Computed values

crystal & space group & case & theory & computed band gap [eV] & observed \\
\hline
ZnHg2SSe2 & P3m1 & at 3 GPa & DFT-HSE06 & 0.0 & - \\
Zn$_3$S$_2$Se & P6$_3$mc, hexagonal & at 2 GPa & DFT-HSE06 & 3.0 & - \\
BiBa$_2$Br & R$\bar{3}$m, rhombohedral & ε$_{biax}$ = -1% in the (0001) plane & DFT-HSE06 & 1.4 & - \\
SnCs$_2$Cl$_4$I$_2$ & I4/mmm, tetragonal & - & revTPSS & 1.6 & - \\
halite (NaCl) & - & - & GW (G₀W₀@PBE) & 8.2 & band gap 8.97 eV \\
TaTiPtSe6 & Cm & at 2 GPa & TM & 0.0 & - \\
Sn$_2$In$_3$Ag$_3$Au$_4$ & R3m, rhombohedral & - & DFT-HSE06 & 0.0 & - \\
CrNbHf$_4$N$_6$ & Amm2, orthorhombic & - & DFT (LDA) & 0.0 & - \\
LaAsO$_4$ & I4$_1$/amd, tetragonal & - & DFT-PBEsol & 3.9 & - \\
NbAs & Cmcm, orthorhombic & - & HISS & 0.0 & NbAs (I41md): band gap 0 eV (metallic, no gap) \\
CdCoLa$_2$Mg & P4/mmm, tetragonal & - & AM05 & 0.0 & - \\
Bi$_2$O$_2$Se & I4/mmm, tetragonal & uniaxial strain ∥ [100]: +1.5% & r2SCAN0 & 1.9 & - \\
Cu$_4$AgPt$_3$ & Pmm2, orthorhombic & uniaxial strain ∥ [010]: -3% & DFT-HSE06 & 0.0 & - \\
gamma-Ta$_2$Ba$_4$O$_9$ & P6$_3$/m, hexagonal & uniaxial strain ∥ [1$\bar{1}$00]: -2.4% & DFT (LDA) & 3.8 & - \\
CrAgBaTe$_3$ & P2$_1$/m, monoclinic & magnetic moments reversed on every other (010) plane & DFT-PBEsol & 0.2 & - \\
Ta$_3$ZrC$_3$Si & R3m, rhombohedral & - & DFT-PBEsol & 0.0 & - \\
ScSe$_3$ & Cmcm, orthorhombic & uniaxial strain ∥ [010]: -1.2% & r2SCAN+D3(BJ) & 0.0 & - \\
Al$_4$Ti$_3$Ru & P4/mmm, tetragonal & - & BLYP & 0.0 & - \\
La4Tl3 & R-3 & - & HISS & 0.0 & - \\
PbLaAgSe3 & P21/m & - & PBE0 & 2.7 & - \\
Al$_5$SiS$_4$ & I4/m, tetragonal & at 12 GPa & HSEsol & 0.0 & - \\
SbPOCl$_8$ & Pnma, orthorhombic & at 1.5 GPa & N12-SX & 3.3 & - \\
CdTeMoO$_6$ & P$\bar{4}$2$_1$m, tetragonal & - & DFT-HSE06 & 4.3 & band gap 3.59 eV (tetragonal) \\
OsCsBr$_6$ & R$\bar{3}$m, rhombohedral & at 1 GPa & rSCAN & 0.5 & - \\